Simulation summary

trigonal K2SiF6 in P-3m1 / QSGW with the vertex / band gap by QSGW with the vertex: 14.41 eV / least direct gap by QSGW with the vertex: 14.43 eV [measured: K2SiF6 (Fm-3m): optical gap 9.6 eV (powder, 7.3 K, exciton peak in synchrotron VUV luminescence excitation spectrum)]
trigonal SrAlGeH in P3m1 / r²SCANh / net magnetic moment: 0.00 μB per atom
cubic CsSnBr3 in Pm-3m / GGA-PBE / density: 3.98 g/cm³ / energy above competing phases: -17 meV/atom / cohesive energy: 2.85 eV/atom
monoclinic K3AlH6 in P21/c / r²SCAN / volume: 15.2 Å³ per atom
monoclinic KMnO2 in C2/m / r²SCAN+U+rVV10 / density: 4.09 g/cm³ / energy above competing phases: -79 meV/atom
rhombohedral La2Fe17 in R-3m / r²SCAN / volume: 14.4 Å³ per atom
tetragonal Ca2NiN2 in I4/mmm / GGA-PBE / shear modulus: 49 GPa / Young's modulus: 124 GPa
orthorhombic CsPdMoF6 in Imma / r²SCAN / density: 4.64 g/cm³ / cohesive energy: 4.09 eV/atom
trigonal La9Ni2Sb3As6 in P-3m1 / r²SCAN / volume: 28.5 Å³ per atom
monoclinic Rb2PH2 in Cm, start: HSE06 / derived from G0W0@HSE06 / widening of HSE06's gap by G0W0: 1.14 eV
tetragonal Pb3O4 in P42/mbc / G0W0@r²SCAN (with r²SCAN's spin-orbit coupling added) / calculated excess of the least direct gap over the band gap by G0W0 with spin-orbit coupling: 0.06 eV
tetragonal CsCaBi in P4/nmm, start: HSE06 / G0W0@HSE06 / least direct gap by G0W0 from HSE06: 2.28 eV / excess of the least direct gap over the band gap by G0W0 from HSE06: 0.13 eV
tetragonal Na2PdH4 in P4/mmm / HSE / volume: 13.1 Å³ per atom
tetragonal NaLiS in P4/nmm / derived from G0W0 with the Bethe-Salpeter equation (from r²SCAN) / calculated mismatch between the optical gap and 5.2 eV: 0.13 eV
NaCoTiO4 in P-6 / HSE / calculated band gap: 3.39 eV
monoclinic Mg2Mn3Si5N10 in Cm / r²SCAN / volume: 10.7 Å³ per atom